| compound | symmetry | system | functional | remark | calculated band gap [eV] | experimental value |
|---|---|---|---|---|---|---|
| trigonal BaCCd₂Te | P3m1, No. 156 | (112̄0)-oriented surface, 4.4 Å thick film | DFT (PBE) | - | 0.69 | - |
| orthorhombic LiNaO₆Ta₂ | Cmmm, No. 65 | - | DFT (PBE) | - | 2.44 | - |
| monoclinic PtS₄Sn | P2/m, No. 10 | nanosheet, 2L | DFT (PBE) | - | 1.24 | - |
| zinc-blende InP | F-43m | (110) surface, 12.5 Å film | DFT (PBEsol) | - | 1.06 | bulk InP (sphalerite, F-43m): band gap 1.3 eV |
| orthorhombic nickel monosilicide | Pmmn, No. 59 | (010)-oriented surface, 6.6 Å thick film | DFT (PBEsol) | - | 0.00 | bulk NiSi (Pnma): band gap 0 eV (metallic, no gap) |
| monoclinic indium monoselenide | - | nanosheet, 1 monolayer | LAK | - | 2.14 | InSe (R3m): band gap 1.39 eV (nanostructure, 7 layers, 300 K, Photoluminescence) |
| orthorhombic Si₄TaTi | Amm2, No. 38 | (010)-oriented surface, 7.1 Å thick film | DFT (PBE) | - | 0.00 | - |
| orthorhombic AsNb₂P | Imm2, No. 44 | (010)-oriented surface, 3.4 Å thick film | PW91 | doubtful: the gap is so narrow that the bands may be crossed or inverted | 0.11 | - |
| cubic zinc oxide | F4̄3m, No. 216 | (110)-oriented surface, 9.7 Å thick film | DFT (r2SCAN) | - | 1.53 | bulk ZnO (zinc blende, F-43m): band gap 3.27 eV |
| rhombohedral Nb₂O₁₂Sr₃Zr₂ | R3̄m, No. 166 | - | PBE0 | - | 4.32 | - |
| tetragonal N₂TaTi₂W | P4mm, No. 99 | (110)-oriented surface, 4.3 Å thick film | DFT (PBE) | - | 0.00 | - |
| tetragonal AlN₂Sc | P4/mmm, No. 123 | - | DFT (r2SCAN) | - | 1.13 | - |
| LiNbO3-type lithium tantalate | - | (112̄0)-oriented surface, 10.4 Å thick film | HSE06@PBE | - | 5.27 | bulk LiTaO3 (near-stoichiometric ferroelectric LiTaO3, R3c): optical gap 4.7 eV (UV-visible-NIR absorption) |
| orthorhombic K₃Ni₂O₄Rb | Amm2, No. 38 | - | hybrid DFT (HSE06) | - | 3.74 | - |
| orthorhombic CoScSi | Pnma, No. 62 | - | DFT (r2SCAN) | - | 0.00 | - |
| orthorhombic MoSTe₃W | Pmc2₁, No. 26 | nanosheet, 1 monolayer | rev-vdW-DF2 | - | 1.07 | - |
| ClHfIP₂Zr | - | nanosheet | HSE06@PBE | doubtful: the step to a band edge, which was taken from another method's bands, may not hold here | 1.92 | - |
| zinc blende cadmium oxide | - | (110)-oriented surface, 9.0 Å thick film | HSE06+D3(BJ) | - | 1.60 | CdO (Fm-3m): optical gap 2.3 eV (undoped) |
| rhombohedral BiSbSnTe₄ | R3m, No. 160 | nanosheet, 2L | DFT (PBE) | - | 0.44 | - |
| Ga3PAsSb | Imm2 | (010) surface, 8.1 Å film | WC | - | 0.64 | - |
| rhombohedral bismuth telluride | R3̄m, No. 166 | nanosheet, 1 monolayer | HSE06@PBE | - | 1.59 | Bi2Te3 (R-3m): band gap 0.1 eV (film, 2 layers, Scanning tunnelling spectroscopy) |
| monoclinic CdCl₄Zn | C2/m, No. 12 | nanosheet, 2L | PBE+D3(BJ) | - | 3.95 | - |
| NaLiCl2 | P4/mmm | (110) surface, 5.4 Å film | revPBE | - | 5.60 | - |
| orthorhombic sodium tetrafluoroborate | - | (001)-oriented surface, 13.8 Å thick film | DFT (r2SCAN) | - | 8.91 | - |